Compound & Space group & Functional & Bulk modulus [GPa] & expt. \\
\hline
tetragonal Na$_{2}$Zn$_{2}$CSe & P4mm, no. 99 & PET-OMat-S (machine-learned potential) & 42 & - \\
inverse spinel MgGa$_{2}$O$_{4}$ & Imma, no. 74 & GFN1-xTB (tight binding) & 120 & MgGa2O4 (spinel, Fd-3m): bulk modulus 192 GPa (single crystal, 298 K, calculated from measured stiffnesses) \\
CoPtNi2 & P4mm & MACE-MPA-0 (machine-learned potential) & 220 & - \\
rhombohedral CuGaO$_{2}$ & R3m, no. 160 & SevenNet-0 (machine-learned potential) & 106 & CuGaO2 (delafossite, R-3m): bulk modulus 202 GPa (powder) \\
trigonal InGaSb$_{2}$ & P3m1, no. 156 & PBE+D3(BJ) & 44 & - \\
trigonal GaAl$_{2}$As$_{2}$Sb & P3m1, no. 156 & r2SCAN & 65 & - \\
trigonal Ba$_{2}$CaSn$_{3}$O$_{9}$ & P$\bar{3}$m1, no. 164 & rigid-ion Morse (force field) & 155 & - \\
trigonal Cd$_{2}$HgS$_{2}$Se & P3m1, no. 156 & PET-OMat-S (machine-learned potential) & 49 & - \\
AuRuV2O7 & C2 & PET-OMat-S (machine-learned potential) & 91 & - \\
InGa3As3Sb & Amm2 & SevenNet-0 (machine-learned potential) & 48 & - \\
trigonal Cd$_{3}$Mg$_{3}$S$_{5}$Se & P3m1, no. 156 & PBEsol & 58 & - \\
rhombohedral Zr$_{5}$C$_{3}$Si$_{2}$ & R$\bar{3}$m, no. 166 & LDA & 178 & - \\
orthorhombic Al$_{4}$SbAs$_{3}$ & Pmm2, no. 25 & r2SCAN & 70 & - \\
Ta$_{6}$Co$_{7}$ mu phase & - & MACE-MPA-0 (machine-learned potential) & 221 & - \\
monoclinic Bi$_{6}$S$_{2}$Se$_{3}$Te$_{4}$ & Cm, no. 8 & PET-OMat-S+D3(BJ) (machine-learned potential) & 34 & - \\
monoclinic MnFe$_{2}$Pd$_{3}$ & P2/m, no. 10 & PET-OMat-S (machine-learned potential) & 133 & - \\